We ran Stillinger-Weber (force field) on cinnabar CdTe (remark: without LO-TO splitting) and found that its highest Γ-point phonon frequency is 143 1/cm. In the lab, CdTe (F-43m) shows a highest zone-centre phonon of 141 cm⁻¹ (Raman scattering).
We ran optB88-vdW on ScGaAl2N4 (space group P4mm, tetragonal) (at 4 GPa) and found that its computed direct gap Eg,dir is 0.759 eV.
When Au2AgAl (space group R-3m, rhombohedral) is calculated with MACE-MPA-0 (machine-learned potential), the c44 is 34.74 GPa, the νH is 0.398, the vL (polycrystal) is 2.966 km s⁻¹, the polycrystalline transverse sound velocity is 1.219 km s⁻¹ and the Debye characteristic temperature from elastic data is 157.6 K.
We ran PBEsol on LiLa2AuO2Te2 (space group P-4m2, tetragonal) ((001) biaxial strain, ε = +1.5%) (remark: doubtful) and found that its orientationally averaged electronic relative permittivity εr,∞ is 8.864 and its directionally averaged long-wavelength refractive index is 2.977.
We ran PET-MAD-S 1.6 (machine-learned potential) on Cd5ZnSSe5 (space group R3) and found that its G_Hill is 16.03 GPa, its E_VRH is 43.58 GPa, its c11 is 75.69 GPa, its c12 is 42.95 GPa, its c13 is 35.98 GPa and its c33 is 83.88 GPa.
When ordered Rb1.5K0.5Se (space group P-4m2, tetragonal) is calculated with PBE0-1/3, the computed direct gap Eg,dir is 3.965 eV.
We ran MS1 on Ti2InSi (space group P4/mmm, tetragonal) and found that its D(E) averaged from about 0.2 eV below to about 0.2 eV above EF is 0.463 states/eV per atom.
We ran HSE06 on Pt2B (space group P63/mmc) (+2.25% biaxial strain in the (0001) plane) and found that its average volume per atom is 13.0 A^3/atom.
We ran r2SCAN on SrAgCuSi2 (space group I-4m2, tetragonal) and found that its phonon-limited basal-plane resistivity at 300 K is 13.83 micro-ohm cm, its c-axis electron-phonon resistivity at 300 K is 9.146 micro-ohm cm, its λep is 0.322 and its mean free path le of conduction electrons at 300 K is 12.03 nm.
We ran r2SCAN on Mo2Si (space group P4/nmm, tetragonal) (constrained to the Ti2Si lattice) and found that its mean NN distance is 2.597 Å and its mean radius of the first coordination shell around the molybdenum site is 2.639 Å.
When Zr4S2Se5Te (space group P3m1, trigonal) is calculated with r²SCAN+rVV10, the average volume per atom is 25.6 A^3/atom.
We ran MACE-MPA-0 (machine-learned potential) on Li2CdSnTe2Se2 (space group Fmm2, orthorhombic) and found that its bulk modulus B is 26 GPa.